DFT results

Task: estimate the GGA-PBE result for BeZnO2 (P3m1, #156).
Answer: lattice constant a 2.967 Å, lattice constant c 5.010 Å, density 4.626 g/cm³, mean distance to the nearest neighbour 1.732 Å and shortest distance between two atoms 1.596 Å

Q: What does r²SCAN give for ordered InP0.8As0.2 (Cm, #8)?
A: The lattice constant a is 7.279 Å, the lattice constant b is 4.204 Å and the lattice constant c is 17.32 Å.

Task: estimate the GGA-PBE result for a substitutional Co impurity at the Os site in CsCl-type ZrOs (doped with 6.25% cobalt).
Answer: lattice constant a 3.278 Å, mean distance from the doped site to its 8 nearest neighbours 2.820 Å and change in volume per atom -0.332 %

Q: What does GGA-PBEsol give for CoNi3Si2 (P21/m, #11)?
A: The lattice constant a is 4.948 Å, the lattice constant b is 3.651 Å, the lattice constant c is 7.003 Å, the density is 7.644 g/cm³, the mean distance to the nearest neighbour is 2.290 Å and the β of the conventional cell is 90.23 °.

Task: estimate the GGA-PBE result for a 2D form of Bi3SbTe6.
Answer: lattice constant a 4.398 Å, lattice constant b 7.626 Å and height between the outermost atoms 7.556 Å

Q: What does GGA-PBEsol give for a substitutional Pd impurity at the Cu site in ordered CuGaS1.5Se0.5 (C2, #5) (doped with 12.5% palladium)?
A: The lattice constant a is 12.01 Å, the lattice constant b is 5.350 Å, the lattice constant c is 5.411 Å, the mean distance from the doped site to its 4 nearest neighbours is 2.389 Å and the change in volume per atom is 0.711 %.

Q: What does GGA-PBEsol give for WSiC2 (P3m1, #156)?
A: The lattice constant a is 3.094 Å and the lattice constant c is 16.64 Å.

Task: estimate the LDA result for O substituting for N (site 3 of 16) in Si9Ge3N16 (P1) (1 in 16).
Answer: lattice constant a 5.671 Å, lattice constant b 7.872 Å, lattice constant c 7.949 Å, mean distance from the doped site to its 3 nearest neighbours 1.816 Å and change in volume per atom 1.297 %

Q: What does GGA-PBE give for S substituting for As (site 3 of 4) in Ga5AlAs6 (R3) (1 in 12)?
A: The lattice constant a is 7.033 Å, the lattice constant c is 19.91 Å, the mean distance from the doped site to its 4 nearest neighbours is 2.497 Å and the change in volume per atom is 0.153 %.

Task: estimate the r²SCAN result for Hf substituting for Ti in D022 TiAl3 (I4/mmm) (1 in 9).
Answer: lattice constant a 3.834 Å, lattice constant c 8.589 Å, mean distance from the doped site to its 12 nearest neighbours 2.853 Å and change in volume per atom 1.025 %

Task: estimate the LDA result for Ga substituting for Si in GeSiO4 (Pc) (1 in 4).
Answer: lattice constant a 5.014 Å, lattice constant b 5.113 Å, lattice constant c 8.557 Å, mean distance from the doped site to its 4 nearest neighbours 1.814 Å and change in volume per atom 2.371 %

Task: estimate the GGA-PBEsol result for a substitutional F impurity at the O site in rutile vanadium dioxide (doped with 25% fluorine).
Answer: lattice constant a 4.617 Å, lattice constant c 2.858 Å, mean distance from the doped site to its 3 nearest neighbours 2.091 Å and change in volume per atom 5.468 %

Task: estimate the PBE+D3(BJ) result for a substitutional Se impurity at the Te site (site 3 of 4) in ordered W0.5Mo0.5Te2 (P21/m, #11) (on 1 of 16 sublattice sites).
Answer: lattice constant a 6.292 Å, lattice constant b 3.458 Å, lattice constant c 13.46 Å, mean distance from the doped site to its 3 nearest neighbours 2.536 Å and change in volume per atom -0.753 %

Task: estimate the GGA-PBE result for a substitutional Hf impurity at the Zr site (14-fold site) in Zr5AgSb3 (P63/mcm, #193) (doped with 10% hafnium).
Answer: lattice constant a 8.723 Å, lattice constant c 5.888 Å, mean distance from the doped site to its 14 nearest neighbours 3.242 Å and change in volume per atom -0.248 %

Q: What does GGA-PBEsol give for Hf substituting for Ta in TaNbCo6 (P4/mmm) (1 in 4)?
A: The lattice constant a is 5.079 Å, the lattice constant c is 3.591 Å, the mean distance from the doped site to its 12 nearest neighbours is 2.570 Å and the change in volume per atom is 0.526 %.

Q: What does GGA-PBE give for a substitutional In impurity at the Ge site in GeSc2Te4 (I-4m2, #119) (on 1 of 5 sublattice sites)?
A: The lattice constant a is 5.935 Å, the lattice constant c is 11.82 Å, the mean distance from the doped site to its 6 nearest neighbours is 3.066 Å and the change in volume per atom is 1.265 %.

Task: estimate the r²SCAN result for WMo2 (C2/m, #12).
Answer: lattice constant a 9.475 Å, lattice constant b 4.461 Å, lattice constant c 5.469 Å and β of the conventional cell 125.2 °

Q: What does GGA-PBE give for B substituting for C in Si3C (P3m1) (1 in 9)?
A: The lattice constant a is 3.418 Å, the lattice constant c is 5.925 Å, the mean distance from the doped site to its 4 nearest neighbours is 2.065 Å and the change in volume per atom is 0.889 %.

Q: What does GGA-PBE give for a substitutional Zn impurity at the Ga site (site 2 of 3) in ZrGa2 (Cmmm, #65) (doped with 4.17% zinc)?
A: The lattice constant a is 4.007 Å, the lattice constant b is 12.99 Å, the lattice constant c is 4.144 Å, the mean distance from the doped site to its 12 nearest neighbours is 2.914 Å and the change in volume per atom is -0.174 %.

Task: estimate the PBE+D3(BJ) result for Ta4MoS10 (Cm, #8).
Answer: lattice constant a 27.33 Å, lattice constant b 3.270 Å, lattice constant c 6.236 Å, density 6.864 g/cm³, mean distance to the nearest neighbour 2.444 Å and β of the conventional cell 98.11 °

Q: What does GGA-PBEsol give for PdPtSTe (Pmm2, #25)?
A: The lattice constant a is 3.695 Å, the lattice constant b is 3.705 Å and the lattice constant c is 6.448 Å.

Task: estimate the PBE+D3(BJ) result for Bi2Te2Se (R3m, #160).
Answer: lattice constant a 4.309 Å, lattice constant c 29.52 Å, density 7.895 g/cm³, mean distance to the nearest neighbour 3.023 Å and mean spacing of the layers 9.840 Å
When Bi2Te2Se (kawazulite, R-3m) is measured, the density is 8.08 g/cm³ (calculated from X-ray cell).

Q: What does GGA-PBE give for hexagonal iron germanide?
A: The lattice constant a is 4.961 Å and the lattice constant c is 4.044 Å.
When it is measured, a = 4.998, c = 4.051 Å (single crystal, 293 K, single-crystal X-ray diffraction).

Task: estimate the GGA-PBE result for PbBi (P4/mmm, #123).
Answer: lattice constant a 3.533 Å, lattice constant c 5.172 Å, density 10.70 g/cm³, mean distance to the nearest neighbour 3.533 Å and shortest distance between two atoms 3.533 Å